r²SCAN, quasi-harmonic to first order gives Be2GeO4 (R-3) a thermodynamic Gruneisen parameter γth at T = 300 K from the r2SCAN meta-GGA of 0.59, an αV BT (300 K, r²SCAN) of 1.53 MPa/K, an axial thermal expansivity along a at T = 300 K from r²SCAN of 2.6 ppm/K, a r2SCAN b-axis CTE at 300 K of 2.6 ppm/K and an αc (300 K, r²SCAN) of 3.8 ppm/K. AMSET (on r²SCAN's bands) predicts that LaGaGeO₅ (Pbam) (wavelength: 193, thickness: 1200, diameter: 40, bias: 3, gap: G0W0, bands: semilocal) has an electron mobility (μe) in the PD of 118.9 cm²/(V s) and a mobility μp of holes in the photodiode material of 4.7 cm²/(V s). r²SCAN+rVV10 gives ZnIn₆As₄Se₄ (F-43m) a density of 5.43 g/cm³, an energy above the lowest-energy combination of other phases of 12 meV/atom and an E_coh of 3.23 eV/atom. r2SCAN meta-GGA gives TiTaC₂ (P4₂/mmc) a density of 9.86 g/cm³, an energy above the lowest-energy combination of other phases of -2 meV/atom, an E_coh of 7.87 eV/atom and a N(EF) of 0.28 per eV per atom. r2SCAN meta-GGA predicts that Na₃Mo₄O₁₂ (Im-3) has a bulk modulus B0 of 150 GPa. r²SCAN, static, by perturbation theory predicts that SnP₂S₆ (R3) has a static SHG d_max (parallel polarizations) of 25.42 pm/V and a static Kurtz–Perry effective NLO coefficient dKP of 18.60 pm/V. strained cells' stresses (r²SCAN) gives ordered Sn₀.₅Ge₀.₅Te (Cm) (temperature: 900, bands: hse06, carriers: holes, doping: 19) a longitudinal (P-wave) modulus fed into AMSET of 57 GPa. r²SCAN with the gap of HSE06, with independent particles gives SrLuNiH5 (P21/m) an extinction coefficient k of the film at 193 nm of 1.13 and a refractive index n of the film at 193 nm of 2.34. r2SCAN meta-GGA predicts that ZrPtGe (F-43m) has a theoretical min. direct gap of 2.15 eV. r2SCAN meta-GGA gives TlLa₂NbW₂O₁₂ (C2/c) a total magnetic moment per atom of 0.0 μB per atom. r2SCAN meta-GGA predicts that Al2SiO5 (Pnnm) has an E_form of -3.2 eV/atom. Experiment gives Al2SiO5 (Pnnm) a formation enthalpy of -2592 kJ/mol, or -3.358 eV/atom (298 K, NIST-JANAF thermochemical tables). r²SCAN+U predicts that Ta2VO6 (P42/mnm) has a lowest zone-center optical phonon frequency of 42 cm-1. r2SCAN meta-GGA predicts that BiNiO₃ (bismuth nickel oxide) (P2₁/c) has a shear modulus of 59 GPa and a Young's modulus (Y) of 155 GPa. r2SCAN meta-GGA gives LiSrCuSiS₄ (P1) a total magnetic moment per atom of 0.0 μB per atom. r2SCAN meta-GGA gives the (10-10) surface plane of Y₂Tc₃Ru (P6₃/mmc) a surface formation energy of 1.8 J m⁻². r2SCAN meta-GGA gives Ni₃As₂Se (P6₃/mmc) a total magnetic moment per atom of 0.0 μB per atom. r²SCAN+rVV10, for the best-conducting or the mean polarisation gives BiTe (bismuth monotelluride) (R-3m) a lowest plasmon energy ħω_p (highest-conductivity or averaged polarization) of 5.44 eV. r2SCAN meta-GGA predicts that the (1 0 0) surface plane of Li₂LaGaSe₄ (I-42m) has a surface formation energy of 0.4 J m⁻². r2SCAN meta-GGA gives LaTiTaO₆ (P312) an ε_inf of 4.54, a lowest zone-center optical phonon frequency of -17 cm-1 and a maximum zone-center phonon frequency with LO-TO splitting of 757 cm-1. r2SCAN meta-GGA gives Hg3CdO4 (I-42m) a density of 9.25 g/cm³, an energy above the lowest-energy combination of other phases of 154 meV/atom and a N(EF) of 0.04 per eV per atom. r²SCAN+rVV10 predicts that the (001) surface of ScAlBr4Cl2 (C2) has an ionisation energy of 7.4 eV. r²SCAN+rVV10 predicts that the (11-20) surface plane of KGa₃SnP₄ (P3m1) has a work function φ of 4.2 eV. HSE06 hybrid DFT gives Sc2OS2 (Immm) a volume per atom of 17 A^3/atom. G0W0@r²SCAN, before the exciton predicts that As3Cl7 (P-1) has a theoretical fundamental gap from G0W0 without electron–hole interaction of 4.18 eV.